DFT results

BiNaZn (space group P4/nmm) / LDA / volume 23.9 Å³/atom
Gd2C (digadolinium carbide) (space group R-3m), under uniaxial strain of -2% in the [0001] direction / MACE-MPA-0 (machine-learned potential) / volume 23.3 Å³/atom
LiNaO6Ta2 (space group R3), R3 ordering, 50% unlike pairs / r²SCAN+D3(BJ) / volume 11.9 Å³/atom
VS2 (vanadium disulfide) (space group P4_2/mnm) / PET-MAD-S 1.6 (machine-learned potential) / volume 17.5 Å³/atom
LaNiO3 (space group Imma) / PBEsol / volume 10.9 Å³/atom [experiment: LaNiO3 (R-3c): volume = 11.30 Å³/atom (diffraction)]
TaSbO5 (space group Pmc21) / PET-OMat-S (machine-learned potential) (remark: doubtful) / volume 14.1 Å³/atom
Ba4SnF10 (space group I4/m) / r2SCAN / volume 19.0 Å³/atom
Ba2IrPtSe6 (space group Fm-3m) / MACE-MPA-0 (machine-learned potential) / volume 26.0 Å³/atom
Mo5Ti3 (space group Cmmm) / EAM (force field) / volume 16.2 Å³/atom
tetragonal silver indium diselenide, under uniaxial strain of +1.6% in the [001] direction / rSCAN / volume 28.1 Å³/atom [experiment: unstrained AgInSe2 (I-42d): volume = 27.00 Å³/atom (diffraction)]
HgZnSeTe (space group Cc) / PBEsol / volume 28.1 Å³/atom
CaCoP2Rh (space group I-4m2) / PBEsol / volume 14.5 Å³/atom
GeRh4TiZn2 (space group P4/mmm), P4/mmm ordering, 67% unlike pairs / SevenNet-l3i5 (machine-learned potential) / volume 14.0 Å³/atom
beta-trilithium phosphate, under uniaxial strain of -1% in the [100] direction / PET-OMat-S (machine-learned potential) / volume 9.9 Å³/atom [experiment: unstrained Li3PO4 (Pmn21): volume = 9.72 Å³/atom (diffraction)]
Hf10PdPt (space group C2/m) / r²SCAN+SOC / volume 20.6 Å³/atom
CdCu2I4 (space group I-42m) / MS0 / volume 33.2 Å³/atom
BNi6Sc2 (space group Fm-3m), under uniaxial strain of +0.8% in the [110] direction / PET-OMat-S (machine-learned potential) / volume 12.0 Å³/atom
BiNdTe (space group P4/nmm) / PET-OMat-S (machine-learned potential) / volume 32.0 Å³/atom
Ga3InP2Sb2 (space group Cmm2), atomic ordering with P1 symmetry / r2SCAN / volume 25.7 Å³/atom
CuRh3Zn4 (space group Cmcm) / r2SCAN / volume 13.2 Å³/atom
S7Sb2 (space group P-1) / r²SCAN+D3(BJ) / volume 26.3 Å³/atom
Ga2SbP2As (space group Pmm2) / r2SCAN / volume 24.3 Å³/atom
IS4Ti2Y (space group P4/mmm), under biaxial strain of -1% in the (001) plane / r2SCAN / volume 25.5 Å³/atom
BeSeTeZn (space group R3m) / PBEsol / volume 22.2 Å³/atom
CoFeGa2Mo2V2 (space group P-4m2) / PET-OMat-S (machine-learned potential) / volume 13.6 Å³/atom
AlIrLiNb (space group P-43m) / PBEsol / volume 14.2 Å³/atom
YInRu2O7 (space group Imma) / r²SCAN+rVV10 (remark: not the ground state) / volume 11.5 Å³/atom
Al2GeSe (space group I-42d), pressurized to 4 GPa / PET-OMAD-S (machine-learned potential) / volume 22.3 Å³/atom
SiO2 (silicon dioxide) (space group P6_222), under uniaxial strain of +0.8% in the [0001] direction / LDA / volume 13.6 Å³/atom [experiment: unstrained SiO2 (P6222): volume = 13.23 Å³/atom (diffraction)]
AlCu3Nb (space group Cmcm) / r2SCAN / volume 13.4 Å³/atom
AlPt (space group R-3m) / r²SCAN+rVV10 / volume 16.9 Å³/atom
Nb (niobium metal), under uniaxial strain of -2% in the [001] direction / PBEsol+SOC / volume 17.7 Å³/atom [experiment: unstrained Nb (Im-3m): volume = 18.56 Å³/atom (diffraction)]